Within PBEsol, Na2Zn2SbAs (P-4m2) is found to have a C11 of 64.90 GPa, a C12 of 37.28 GPa, a C13 of 25.59 GPa, a C33 of 78.30 GPa and a C44 of -1.79 GPa. Within evGW0@r²SCAN, Pb₃CdS₂Se₂ (R3m, No. 160) (biaxial ε_∥ = -1.5%, (112̄0) plane) is found to have a calculated direct band gap of 0.942 eV. ordered RbAu₃Sn₀.₅Ge₀.₅ (R3m, No. 160) was studied in r2SCAN, where its ρ_calc equals 9.750 g cm⁻³, its mean NN distance equals 2.764 Å, its unit-cell edge length a equals 7.024 Å, its lattice parameter c equals 18.47 Å and its average nearest-neighbor distance at the 6-coordinate Ge site equals 2.580 Å. Within rev-vdW-DF2, HgF (I4/mmm, No. 139) (external pressure of 1.5 GPa) is found to have a volume of 18 Å3/atom. Experimentally, HgF (I4/mmm) at ambient pressure has a volume of 18.25 Å³/atom (diffraction). Within PBEsol, ErSH (P6̄m2, No. 187) is found to have a net magnetic moment μ of 1.0 μB/atom. Fr₂CuF₅ (P4/mmm, No. 123) was studied in r2SCAN, where its unit-cell edge length a equals 6.668 Å, its lattice parameter c equals 4.030 Å, its ρ_calc equals 5.604 g cm⁻³ and its mean NN distance equals 2.210 Å. Within PBEsol, Mn₃Pt (Pm3̄n, No. 223) (remark: not the ground state) is found to have an E_f of 0.0 eV/atom. Within HLE16, TiNiCl₆ (P3̄1m, No. 162) is found to have a max. atomic spin moment m_s of 1.332 μ_B.